Computed values

compound	space group	measured	theory	result
zirconium dioxide	Pnma	ZrO2 (P21/c): volume = 11.72 Å³/atom (diffraction)	r²SCAN	cell volume per atom 13.5 Å³/atom
Au₈In₂Zn₃	Cmmm	-	r²SCAN	cell volume per atom 19.2 Å³/atom
Pd₉Y₂Zr	P4/mmm	-	r²SCAN	worst-axis ρ0λ 22.2 ×10⁻¹⁶ Ω m²
AgAu₃S₂	R3̄m	-	r²SCAN+rVV10	silver 4d occupation number per atom 9.8; mean energy of the filled silver 4d states measured from the valence band edge -3.38 eV; gold 5d occupation number per atom 9.6; mean energy of the filled gold 5d states measured from the valence band edge -3.10 eV; sulfur 3p occupation number per atom 4.7; mean energy of the filled sulfur 3p states measured from the valence band edge -3.85 eV
Se₂TeTl₄	Cmcm	-	r²SCAN+rVV10	density of states at the Fermi level with spin-orbit coupling 0.11 per eV per atom
Co₅PtSc₆	Cmmm	-	r²SCAN	shortest Sc–Co distance 2.71 angstrom; shortest Sc–Pt distance 2.77 angstrom
LaPt₄Zn	Cmmm	-	r²SCAN	volume-normalized absorption cross section of a small nanosphere in water (400–700 nm) 15 μm²/μm³; volume-normalized absorption cross section of a small nanosphere in water (700–1350 nm) 4.9 μm²/μm³
Ag₄F₇In	P1̄	-	r²SCAN	ΔHf -1.68 eV per atom
TlCoZrSe3	P21/m	-	r²SCAN+rVV10	ΔHf -0.96 eV per atom
Fr3BiF7	Cm	-	r²SCAN	electron effective mass at 12° from the a axis 1.2 mₑ; effective electron mass at 12° to the ab-plane normal 1.4 mₑ; electron effective mass along the b axis 1.6 mₑ
AuBiPd₅	P4/mmm	-	r²SCAN	volume-normalized absorption cross section of a small nanosphere in water (400–700 nm) 18 μm²/μm³; volume-normalized absorption cross section of a small nanosphere in water (700–1350 nm) 4.7 μm²/μm³
Cs3PrSm2Se6	C2/m	-	r²SCAN+rVV10	electron band mass 0.49 mₑ